Relaxed structures from a DFT study of α-Ga2O3 (R-3c) with Hf on 1.56% of the Ga sites (6.5×10²⁰ cm⁻³); periodic array of neutral dopants, at the undoped r2SCAN lattice

They can include metastable forms, forms that only their symmetry keeps from distorting, and reference structures, such as a clean host or a free molecule. Many lattices were held, and may come from another functional.

A doped cell (63 Ga, 1 Hf and 96 O atoms), relaxed in r2SCAN on the undoped crystal's lattice:
160
Lattice="9.971 5.7568 4.4812 -9.971 5.7568 4.4812 0 -11.5135 4.4812" pbc="T T T"
O 0.753 -1.567 1.12
O -1.736 0.131 1.119
Ga -0.001 0.003 1.943
Ga 0.006 -2.875 2.531
Ga -2.491 1.446 2.53
Ga 2.489 1.437 2.548
O -3.477 0.008 3.349
O -0.75 -7.328 3.359
O 1.723 -5.606 3.369
O -0.974 -4.318 3.356
O -3.25 -2.997 3.369
O 1.738 -3.005 3.36
O -0.748 -1.308 3.359
O 4.23 -1.31 3.362
O 1.511 -0.001 3.362
O -0.757 1.31 3.36
O 4.23 1.31 3.359
O -3.25 3.014 3.359
O 1.737 3.009 3.361
O -5.978 4.295 3.369
Ga -0.002 -5.762 4.194
Ga -2.476 -1.417 4.163
Ga 2.493 -1.439 4.184
Ga -4.98 2.88 4.194
Ga -0.001 2.88 4.182
Ga 4.986 2.878 4.184
Ga -2.441 -4.323 4.736
Ga -5.007 0.047 4.736
Ga -0.002 -8.636 4.777
Ga 2.491 -4.309 4.783
Ga 0.01 0.004 4.776
Ga 4.987 -0.003 4.778
Ga -7.485 4.312 4.783
Ga -2.491 4.316 4.777
Ga 2.49 4.318 4.778
Ga 7.48 4.32 4.778
O 0.981 -10.072 5.602
O -1.736 -8.765 5.599
O 3.242 -8.766 5.607
O -4.229 -7.078 5.605
O 0.758 -7.068 5.599
O -1.505 -5.758 5.598
O 3.472 -5.752 5.606
O -4.178 -4.493 5.569
O 0.754 -4.448 5.603
O 5.743 -4.449 5.602
O -1.749 -2.738 5.609
O 3.252 -2.747 5.601
O -3.991 -1.372 5.569
O 0.981 -1.441 5.602
O 5.967 -1.441 5.601
O -6.726 -0.145 5.609
O -1.727 -0.124 5.605
O 3.25 -0.13 5.602
O -9.214 1.57 5.602
O -4.232 1.575 5.598
O 0.757 1.571 5.598
O 5.74 1.57 5.601
O -6.496 2.877 5.603
O -1.512 2.879 5.599
O 3.475 2.879 5.601
O 8.458 2.879 5.602
O -4.229 4.191 5.599
O 0.754 4.188 5.601
O 5.741 4.186 5.601
O -6.725 5.883 5.606
O -1.739 5.886 5.602
O 3.248 5.886 5.602
O -4 7.19 5.607
O 0.981 7.193 5.601
Ga -2.484 -7.197 6.423
Ga 2.487 -7.189 6.433
Hf -4.986 -2.878 6.409
Ga 0.007 -2.883 6.424
Ga 4.989 -2.879 6.424
Ga -7.478 1.447 6.424
Ga -2.496 1.448 6.423
Ga 2.493 1.441 6.41
Ga 7.477 1.438 6.41
Ga -4.989 5.749 6.433
Ga -0.002 5.754 6.424
Ga 4.987 5.756 6.41
Ga -4.986 -5.834 7.036
Ga 0.001 -5.755 7.021
Ga 4.985 -5.752 7.029
Ga -7.545 -1.4 7.036
Ga -2.426 -1.401 7.036
Ga 2.492 -1.446 7.012
Ga 7.483 -1.444 7.012
Ga -4.987 2.879 7.021
Ga -0.007 2.876 7.012
Ga 4.986 2.878 7.005
Ga -2.489 7.194 7.029
Ga 2.487 7.2 7.012
O -0.983 -7.193 7.84
O 4.005 -7.197 7.84
O -8.231 -5.888 7.841
O -3.249 -5.875 7.838
O 1.736 -5.886 7.843
O 6.723 -5.887 7.843
O -0.757 -4.184 7.841
O 4.229 -4.187 7.843
O -8.449 -2.883 7.838
O 1.514 -2.881 7.842
O 6.499 -2.878 7.841
O 4.227 -1.576 7.84
O -3.258 0.124 7.838
O 1.733 0.124 7.837
O 6.73 0.128 7.83
O -5.969 1.437 7.841
O -0.986 1.435 7.84
O 4.015 1.435 7.85
O -3.25 2.745 7.84
O 1.732 2.742 7.83
O -0.756 4.446 7.841
O 4.22 4.44 7.85
O -3.475 5.756 7.843
O 1.507 5.763 7.84
O -0.755 7.066 7.843
O 4.227 7.072 7.837
O -3.25 8.765 7.84
O 1.733 8.765 7.842
O -0.98 10.075 7.843
O -5.73 -4.227 7.87
O -3.445 -2.849 7.87
O -5.781 -1.559 7.87
O -0.731 -1.568 7.851
Ga 4.997 -0.026 8.644
Ga 2.465 4.321 8.644
Ga -7.49 -4.33 8.685
Ga -2.477 -4.322 8.685
Ga 2.493 -4.318 8.665
Ga 7.48 -4.318 8.663
Ga -4.99 0.016 8.685
Ga -0.004 0.005 8.675
Ga -2.494 4.316 8.663
Ga 0 8.636 8.665
Ga 2.463 1.397 9.217
Ga 0.008 -2.881 9.264
Ga 4.984 -2.889 9.257
Ga -2.492 1.442 9.258
Ga -0.008 5.764 9.257
Ga -4.986 -2.878 9.357
O 5.968 -4.319 10.079
O -1.732 -3.009 10.087
O 3.247 -3.007 10.083
O -4.227 -1.303 10.088
O 0.757 -1.307 10.084
O -1.515 -0.001 10.08
O 3.489 0.005 10.09
O 0.751 1.304 10.079
O -1.737 3.008 10.08
O 3.184 2.986 10.05
O 0.971 4.323 10.087
O -1.739 5.627 10.079
Ga -2.484 -1.438 10.915
Ga 2.486 -1.443 10.906
Ga -0.006 2.871 10.904
Ga 0 -0.002 11.503
O -0.752 1.569 12.322
